We ran HSE06+D3(BJ) on Sn4S6TeSe (P1, triclinic) and found that its calculated band gap is 1.0 eV. When In2GaAlAs4 (P3m1) is calculated with HSE06, the calculated band gap is 0.7 eV. When YGeNO2 (Imma, orthorhombic) is calculated with BLYP, the calculated band gap is 1.5 eV. When SnRhBaGe2 (I4mm, tetragonal) is calculated with PBEsol+DMFT, the calculated band gap is 0.0 eV. When ordered Si0.5Ge0.5 (P-6m2, hexagonal) is calculated with GFN1-xTB (tight binding), the calculated band gap is 0.3 eV. In experiments on Si0.5Ge0.5 (alloy, amorphous), the optical gap is 1.43 eV (film, hydrogenated a-Si,Ge:H, about 50 at.% Ge, magnetron sputtered, Tauc plot). When ordered Sn0.125Si0.875 (Amm2, orthorhombic) (uniaxial strain ∥ [001]: +2.25%, transverse dimensions constant) is calculated with LDA (remark: doubtful: the gap is so narrow that the bands may be crossed or inverted), the calculated band gap is 0.1 eV. When zinc-blende CuO (+1.2% [110] uniaxial strain) is calculated with HSE06, the calculated band gap is 0.0 eV. When 4Hb-TaS2 (+1% equibiaxial strain in (0001), other strain components zero) is calculated with r²SCAN+D3(BJ)-ATM, the calculated band gap is 0.0 eV. We ran sX-LDA on H6O2ICl (R3m) and found that its calculated band gap is 5.2 eV. We ran GW (G0W0 from HSE06) on zinc-blende CdS (F-43m, cubic) (-0.75% [111] uniaxial strain) and found that its calculated band gap is 2.5 eV. In the lab, unstrained CdS (zincblende, F-43m) shows a band gap of 2.4 eV (300 K, direct). When Ag2Y2Te (Amm2, orthorhombic) is calculated with AM05, the calculated band gap is 0.0 eV. We ran MS0 on Al3AsSb2 (P3m1) and found that its calculated band gap is 1.1 eV. We ran DSH on Zn2CaSrCl8 (I-4, tetragonal) and found that its calculated band gap is 7.6 eV. We ran GLLB-SC on TeO3 (R-3c) (-1% biaxial strain in the (0001) plane) and found that its calculated band gap is 3.1 eV. In experiments on unstrained TeO3 (R-3c), the band gap is 3.1 eV (reanalysis of a published diffuse reflectance spectrum). We ran HSE06 on TiSi3C4 (Pmm2, orthorhombic) (biaxial ε∥ = +1%, (001) plane) and found that its calculated band gap is 2.2 eV. We ran revPBE0 on MgO (P3m1) and found that its calculated band gap is 6.0 eV. Measurements on MgO (Fm-3m) find a band gap of 7.7 eV (approximate).